Computed values

- rutile hafnium(IV) oxide: DFT-PBEsol (remark: without LO-TO splitting) highest phonon wavenumber at q = 0 (without LO–TO splitting) 797 1/cm; vs experiment: HfO2 (P21/c): highest zone-centre phonon 773 cm⁻¹ (Raman scattering)
- tetragonal ordered In0.5Ga0.5P0.5As0.5 (space group #115), +1.5% biaxial strain in the (001) plane: GFN1-xTB (tight binding) (remark: without LO-TO splitting) highest phonon wavenumber at q = 0 (without LO–TO splitting) 343 1/cm
- tetragonal ordered Sc0.25Ga0.5Al0.25N (space group #111): PET-MAD-S 1.6 (machine-learned potential) (remark: without LO-TO splitting) highest phonon wavenumber at q = 0 (without LO–TO splitting) 716 1/cm
- half-Heusler HfNiSi, +2.25% uniaxial strain along [001]: PET-OMat-S (machine-learned potential) (remark: without LO-TO splitting) highest phonon wavenumber at q = 0 (without LO–TO splitting) 310 1/cm